Simulation summary

According to LDA, Al<sub>2</sub>GaPSb<sub>2</sub> in No. 156 (remark: doubtful: it includes the strain energy of another functional's geometry) has a ΔH<sub>f</sub> of -0.21 eV per atom.
According to r²SCAN, ordered Cd<sub>0.5</sub>Hg<sub>0.5</sub>Se in No. 31 has a ΔH<sub>f</sub> of -0.50 eV per atom.
According to LDA, a 2D sheet of ordered WS<sub>0.25</sub>Se<sub>1.75</sub> in No. 8 (1-layer) (remark: doubtful: it includes the strain energy of another functional's geometry) has a ΔH<sub>f</sub> of -0.53 eV per atom.
Experiment gives HfO2 (P21/c) a formation enthalpy of -1145 kJ/mol (298 K, Barin thermochemical tables). According to PBE, cotunnite HfO2 in Pnma has a ΔH<sub>f</sub> of -3.43 eV per atom.
At the PBEsol level, Si<sub>3</sub>CSn<sub>2</sub> in No. 44 shows a ΔH<sub>f</sub> of 0.43 eV per atom.
At the PET-MAD-S 1.6 (machine-learned potential) level, a 2D sheet of SnTiS<sub>4</sub> in No. 10 (1-layer) (remark: doubtful: it includes the strain energy of another functional's geometry) shows a ΔH<sub>f</sub> of -0.97 eV per atom.
According to MACE-MPA-0 (machine-learned potential), AlScGa<sub>2</sub>O<sub>6</sub> in No. 146 has a ΔH<sub>f</sub> of -2.68 eV per atom.
At the LDA level, ScGaAlInO6 in R3 shows a ΔH<sub>f</sub> of -2.80 eV per atom.